We ran PET-OMat-S (machine-learned potential) on TiRu2Ga in P4/mmm (remark: without LO-TO splitting) and found that its ω_max(Γ) is 254 cm-1.
When hexagonal ZnTe in P6_3mc is calculated with DFT-PBEsol (remark: without LO-TO splitting), the ω_max(Γ) is 185 cm-1. In the lab, ZnTe (zinc blende, F-43m) shows a highest zone-centre phonon of 177 cm⁻¹ (single crystal, 300 K, off-resonance Raman).
We ran PET-OMat-S (machine-learned potential) on NbRuGa2 in I-4m2 (on the lattice of NbRuAl2) (remark: without LO-TO splitting) and found that its ω_max(Γ) is 224 cm-1.
We ran DFT-PBEsol on L12 Pt3Sn in Pm-3m (at 3 GPa) (remark: without LO-TO splitting) and found that its ω_max(Γ) is 182 cm-1.
We ran DFT-PBEsol on Cu3TaSe4 in P-43m (on the lattice of Cu3VSe4) (remark: without LO-TO splitting) and found that its ω_max(Γ) is 283 cm-1.
When Nb4CN2 in I4/mmm is calculated with DFT-PBEsol (remark: without LO-TO splitting), the ω_max(Γ) is 700 cm-1.
When HfAl2 in P6/mmm is calculated with DFT-PBEsol (remark: without LO-TO splitting), the ω_max(Γ) is 403 cm-1.
When Cu2MoRu in P4/mmm is calculated with DFT (r2SCAN) (remark: without LO-TO splitting), the ω_max(Γ) is 254 cm-1.